DFT results

Task: estimate the r²SCAN result for ScTiIr (100) [Pnma] (9.7-Å-thick slab).
Answer: average nearest-neighbor distance 2.588 angstrom, slab thickness between the outermost nuclei 9.071 angstrom and min. internuclear distance 2.398 angstrom

Experimentally, VIr (P4/mmm) has a = 2.748, c = 3.651 Å (diffraction).
Q: What does r²SCAN give for tetragonal VIr?
A: The unit-cell parameter a is 2.743 angstrom, the lattice constant c is 3.642 angstrom, the volumetric mass density is 14.74 g cm⁻³, the average nearest-neighbor distance is 2.660 angstrom and the average bond length from V to its 12 closest atoms is 2.688 angstrom.

Q: What does HSE give for Ca2IrPtSn4 [Amm2]?
A: The calculated band gap Eg is 0.00 eV.

Q: What does LDA give for Co2CuAl3 (101) [P4/mmm] (13.4-Å-thick slab)?
A: The average DOS within approximately ±0.2 eV of the Fermi level is 0.567 states/eV per atom.

Task: estimate the r²SCAN result for Sn_Si (9-fold site) in BaRh6Si4 [P-6m2] (with 12.5% tin).
Answer: unit-cell parameter a 7.209 angstrom, lattice constant c 3.819 angstrom, average distance from the dopant site to its 9 nearest neighbors 2.615 angstrom and relative change in volume per atom 3.502 %

Q: What does GGA-PBEsol give for v_F (q = 0) (next to 2 Ca, 8 F, 1 La and 1 Na) in NaCaLaF6 [P3] (27 atoms per supercell)?
A: The total magnetic moment per cell is 1 μ_B and the maximum site-projected spin moment is 0.092 μ_B.

Q: What does optPBE-vdW give for Ga substituting for Pt in HfIrPtNi [Pmmm] (1 in 8)?
A: The average DOS within approximately ±0.4 eV of the Fermi level is 0.558 states/eV per atom, the total magnetic moment per cell is 0.020 μ_B and the maximum site-projected spin moment is 0.002 μ_B.

Task: estimate the GW (G0W0@PBEsol) result for AsSeCl [P2_1/m].
Answer: calculated min. direct gap 1.557 eV

Task: estimate the r²SCAN result for Sb_Ca in Ca6TaO8 [Fm-3m] (with 8.33% antimony).
Answer: average DOS within approximately ±0.4 eV of the Fermi level 0.074 states/eV per atom

Q: What does GGA-PBEsol give for Heusler Co2MnGa (110) (4.0-Å-thick slab)?
A: The average nearest-neighbor distance is 2.380 angstrom, the slab thickness between the outermost nuclei is 2.435 angstrom and the min. internuclear distance is 2.358 angstrom.

Task: estimate the LDA result for Ag2Zn2TeO6 (010) [C2/m] (9.2-Å-thick slab).
Answer: ionization energy 5.54 eV

Task: estimate the optB86b-vdW result for Br_Se (site 3 of 3) in Mg2Zn4S3Se3 [Pm] (sublattice concentration 1/6) (remark: doubtful: it includes the strain energy of another functional's geometry).
Answer: substitution energy 1.15 eV

Task: estimate the MACE-MPA-0 (machine-learned potential) result for Co2Ni3Cu (0001) [P-3m1] (18.2-Å-thick slab).
Answer: surface energy per unit area 1.73 J/m^2

Task: estimate the HSE12s result for Ca2AuGa [Fm-3m].
Answer: average DOS within approximately ±0.4 eV of the Fermi level 0.501 states/eV per atom

Q: What does optB86b-vdW give for MgY2GeO6 [R-3] (remark: doubtful: it includes the strain energy of another functional's geometry)?
A: The formation energy is -3.07 eV atom⁻¹.

Q: What does HSE give for Br substituting for S in Ag2Al2STe3 [C2] (1 in 4)?
A: The calculated largest Eg near the Fermi energy is 1.816 eV and the calculated HOMO-LUMO gap is 0.000 eV.

Task: estimate the r²SCAN result for Mo_Al (next to 8 Al and 3 Mn) in rhombohedral Mn5Al8 (sublattice concentration 1/16).
Answer: average DOS within approximately ±0.4 eV of the Fermi level 0.474 states/eV per atom, near-EF spin polarization -21.98 %, total magnetic moment per cell 30.82 μ_B and maximum site-projected spin moment 3.359 μ_B

Task: estimate the r²SCAN result for La3Ag2NiGa2Sn [Amm2].
Answer: average DOS within approximately ±0.4 eV of the Fermi level 0.611 states/eV per atom

Q: What does HSE give for Pt substituting for Ag in SrAgCrSe3 [P21/m] (1 in 4)?
A: The calculated largest Eg near the Fermi energy is 0.455 eV, the calculated HOMO-LUMO gap is 0.455 eV, the total magnetic moment per cell is 11 μ_B and the maximum site-projected spin moment is 3.226 μ_B.

Q: What does LDA give for Mo3CrC4 (100) [Imm2] (7.1-Å-thick slab)?
A: The average DOS within approximately ±0.2 eV of the Fermi level is 0.533 states/eV per atom.

Task: estimate the optB88-vdW result for Na_Ge in stannite Cu2CdGeSe4 [I-42m] (sublattice concentration 1/4) (remark: doubtful: it includes the strain energy of another functional's geometry).
Answer: substitution energy 0.24 eV

Q: What does r²SCAN give for Ti3ZnAl [Cmcm]?
A: The volume per atom is 16.0 Å³ per atom.

Task: estimate the GGA-PBEsol result for Ga_Al (11-fold site) in CrPt2Al4 [C2/m] (sublattice concentration 1/24).
Answer: unit-cell parameter a 7.341 angstrom, unit cell dimension b 4.240 angstrom, lattice constant c 7.232 angstrom, average distance from the dopant site to its 11 nearest neighbors 2.784 angstrom and relative change in volume per atom 0.046 %

Q: What does LDA give for H_i (q = 0) in B1 YSe (32-atom supercell, Se-rich conditions) (remark: doubtful: it includes the strain energy of another functional's geometry)?
A: The formation enthalpy is -0.29 eV.